First-principles data

At the DFT (PBEsol) level, Rh$_3$In (#139) shows a mean atomic volume of 14.8 A^3/atom. According to HSE06 hybrid DFT, SrLa$_2$Zn$_3$ (#123) has a mean atomic volume of 28.1 A^3/atom. At the r2SCAN+SOC level, LaScS2 (P4/mmm) shows a mean atomic volume of 22.3 A^3/atom. According to WC, ordered K$_{1.5}$Rb$_{0.5}$AuP (#6) has a mean atomic volume of 28.0 A^3/atom. At the SevenNet-0 (machine-learned potential) level, TiGe$_2$ (#180) shows a mean atomic volume of 16.1 A^3/atom. In experiments on TiGe2 (Fddd), the volume is 15.97 Å³/atom (diffraction). According to MACE-MPA-0+D3(BJ) (machine-learned potential), Cs$_2$SrMg$_2$S$_4$ (#12) (-1.6% (001) biaxial strain) has a mean atomic volume of 28.5 A^3/atom. At the DFT (PBEsol) level, stannite Cu$_2$HgSnS$_4$ (-1.5% (001) biaxial strain) shows a mean atomic volume of 20.6 A^3/atom. According to r2SCAN meta-GGA, GeSi6C (P3m1) has a mean atomic volume of 18.0 A^3/atom. At the PBEsol+D3 level, LaAu$_2$ZnAl (#119) shows a mean atomic volume of 20.1 A^3/atom. According to DFT (PBEsol), Fr$_2$PBr$_5$ (#107) has a mean atomic volume of 39.0 A^3/atom. According to SevenNet-l3i5 (machine-learned potential), ZrTi$_2$PdO (#140) has a mean atomic volume of 14.9 A^3/atom. At the PET-OMat-S (machine-learned potential) level, Ga$_3$GeCN$_3$ (#6) (pressurized to 1.5 GPa) shows a mean atomic volume of 11.8 A^3/atom. At the PET-OMat-S+D3(BJ) (machine-learned potential) level, CuAl$_3$P$_2$Te$_2$ (#115) shows a mean atomic volume of 23.2 A^3/atom. According to DFT-LDA, SrMgSi (#62) has a mean atomic volume of 23.9 A^3/atom. According to DFT (PBEsol), V2NiSi (P4/mmm) has a mean atomic volume of 11.9 A^3/atom. At the optB88-vdW level, KNaBaSn (#216) shows a mean atomic volume of 35.3 A^3/atom. According to r2SCAN+D3(BJ), TaSn$_3$S$_4$Se$_4$ (#156) has a mean atomic volume of 23.2 A^3/atom. According to HSE06 hybrid DFT, CaMn2Sn2 (I4/mmm) has a mean atomic volume of 24.8 A^3/atom. At the SevenNet-l3i5+D3(BJ) (machine-learned potential) level, Zn$_3$S$_2$Se (#160) (+4.5% (0001) biaxial strain) shows a mean atomic volume of 21.8 A^3/atom. According to OFR2, rock-salt CaO has a mean atomic volume of 13.6 A^3/atom. In the lab, CaO (Fm-3m) shows a volume of 13.94 Å³/atom (298 K, diffraction). According to PET-MAD-S 1.6 (machine-learned potential), PtPdAgIn (Cmm2) has a mean atomic volume of 16.9 A^3/atom. According to DFT-LDA, Ti$_2$Pt$_2$NiCuAl$_2$ (#115) has a mean atomic volume of 13.6 A^3/atom. At the DFT (PBEsol) level, AgPbSeF (P4/nmm) (-1.5% biaxial strain in the (001) plane) shows a mean atomic volume of 19.4 A^3/atom. According to SCAN+rVV10, rock-salt TiN (+2% (111) biaxial strain) has a mean atomic volume of 9.7 A^3/atom. Experimentally, unstrained TiN (Fm-3m) has a volume of 9.49 Å³/atom (diffraction).